Benchmark for ZnPSe3 (R-3)

### Lattice constant a
| source | value | notes |
|---|---|---|
| HSE06+D3 | 6.272 Å | calculated |
| lab | 6.287 Å | 295 K, powder X-ray diffraction |

### Lattice constant c
| source | value | notes |
|---|---|---|
| HSE06+D3 | 20.42 Å | calculated |
| lab | 19.93 Å | single crystal, single-crystal X-ray diffraction |
| lab | 19.934 Å | 295 K, powder X-ray diffraction |